DFT results

DFT-PBEsol run on SnCdSSe (R3m) finished: ΔEf = -0.5 eV atom⁻¹
r²SCAN+D3(BJ) run on hafnium platinum selenide HfPtSe₄ (P2/m, #10) finished: ΔEf = -0.9 eV atom⁻¹
DFT-r2SCAN run on scandium lead hafnium oxide Sc₂PbHfO₆ (Pmn2₁, #31) (remark: doubtful: it includes the strain energy of another functional's geometry) finished: ΔEf = -3.3 eV atom⁻¹
DFT-PBEsol run on B2 Fe5 Ge1 (I4/mcm, #140) (remark: doubtful: it includes the strain energy of another functional's geometry) finished: ΔEf = -0.3 eV atom⁻¹
MACE-MPA-0 (machine-learned potential) run on Bi1 In1 Se1 Te2, isolated sheet finished: ΔEf = -0.3 eV atom⁻¹
DFT-r2SCAN run on cesium mercury selenide CsHgSe (Cmcm, #63) finished: ΔEf = -0.5 eV atom⁻¹
DFT-PBE run on manganese cobalt gallium antimonide Mn₃Co₆Ga₂Sb (P3̄m1, #164) finished: ΔEf = -0.2 eV atom⁻¹
DFT-PBE run on magnesium zinc oxide MgZn₂O₃ (P3m1, #156), ordered P3m1 structure with 17% unlike-atom pairs finished: ΔEf = -1.8 eV atom⁻¹
DFT-r2SCAN run on TaNb3WC5 (R3m) (remark: doubtful: it includes the strain energy of another functional's geometry) finished: ΔEf = -0.5 eV atom⁻¹
MS2 run on thorium ruthenium silicide ThRu₂Si₂ (I4/mmm, #139) finished: ΔEf = -0.8 eV atom⁻¹
DFT-PBE run on strontium lead titanium oxide Sr₂PbTiO₆ (P4/mmm, #123) finished: ΔEf = -2.3 eV atom⁻¹
DFT-PBE run on SnGeTe2 (R-3m) finished: ΔEf = -0.2 eV atom⁻¹
DFT-r2SCAN run on ordered Mg₀.₁₂₅Zn₀.₈₇₅O (P3m1, #156) finished: ΔEf = -1.8 eV atom⁻¹
DFT-PBE run on lanthanum lutetium aluminum oxide LaLuAl₂O₆ (I4̄2m, #121) finished: ΔEf = -3.2 eV atom⁻¹
WC run on ordered Sn₀.₂₅Ge₀.₇₅S₀.₅Se₀.₅ (Pm, #6) (remark: doubtful: it includes the strain energy of another functional's geometry) finished: ΔEf = -0.3 eV atom⁻¹
PET-OMat-S (machine-learned potential) run on cinnabar-type cadmium(II) telluride (P3₂21, #154) finished: ΔEf = -0.4 eV atom⁻¹ [measured: CdTe (F-43m): formation enthalpy -101 kJ/mol (metal solution calorimetry)]
DFT-r2SCAN run on Ge1 N4 Sn2 (P2₁/m, #11) finished: ΔEf = 0.1 eV atom⁻¹
MACE-MPA-0 (machine-learned potential) run on thallium osmium bromide Tl₂OsBr₆ (Fm3̄m, #225) finished: ΔEf = -0.7 eV atom⁻¹
DFT-PBEsol run on moganite (silicon(IV) oxide) finished: ΔEf = -2.8 eV atom⁻¹ [measured: SiO2 (alpha, P3121): formation enthalpy -910.94 kJ/mol (298 K)]
PET-OMAD-S (machine-learned potential) run on Ag1 B1 Si1 (P6₃/mmc, #194) finished: ΔEf = 0.4 eV atom⁻¹
DFT-PBE run on zirconium hafnium platinum selenide ZrHfPtSe₆ (R3, #146) (remark: doubtful: it includes the strain energy of another functional's geometry) finished: ΔEf = -1.0 eV atom⁻¹
DFT-PBE run on W3P (I-42m) (remark: doubtful: it includes the strain energy of another functional's geometry) finished: ΔEf = -0.1 eV atom⁻¹
DFT-PBEsol run on lanthanum scandium oxide (I4/mcm, #140) finished: ΔEf = -3.6 eV atom⁻¹
PBE+D4 run on Bi2InSbS6, sheet finished: ΔEf = -0.4 eV atom⁻¹